Simulation summary

crystal  space group  case  method  calculated E<sub>gap</sub> [eV]  measured
(100)-oriented KLaC<sub>2</sub>O<sub>6</sub> surface  #31  10.2 Å film  DFT (PBEsol)  3.6  -
Mg<sub>4</sub>CdO<sub>5</sub>  #71  -  DFT (PBE)  2.2  -
InGa<sub>5</sub>Se<sub>6</sub>  #8  2D sheet, 1 layer  HSE06@PBE  2.7  -
TiO2-II  Pbcn  (100) surface, 9.1 Å film  PBE0  4.8  TiO2 (Pbcn): band gap 3.18 eV (powder, nanostructure, valence-loss EELS and UV-VIS diffuse reflectance)
GaSBr  #59  2D sheet, 2 layers  PBE+D3(BJ)  1.4  -
YZnAsO  #129  -  DFT (PBE)  1.2  band gap 1.9 eV (optical)
(110)-oriented SrHfZn<sub>2</sub> surface  #123  9.8 Å film  DFT (PBE)  0.0  -
Sr4AlGa3Si4H4  P3m1  -  DFT (LDA)  0.2  -
NaAg2In3S6  C2/m  -  DFT (LDA)  0.2  -
MnCoS2  P-3m1  (10-10) surface, 11.3 Å film  DFT (PBEsol)  0.0  -
InGa<sub>2</sub>Al<sub>3</sub>As<sub>6</sub>  #8  -  PBE0@PBE  2.2  -
(010)-oriented Ca<sub>2</sub>PdCd surface  #38  6.2 Å film  revPBE  0.0  -
In2GaP2As  Imm2  -  vdW-DF-C09  0.6  -
Ti4Mn2BeOs  P4/mmm  -  DFT (PBEsol)  0.0  -
(11-20)-oriented Al<sub>2</sub>PSb surface  #156  10.2 Å film  HSE06@PBE  1.6  -
CsNiCl3-type CsCdBr<sub>3</sub>  -  -  DFT (LDA)  2.7  optical gap 4.1 eV (experimental value quoted from earlier work)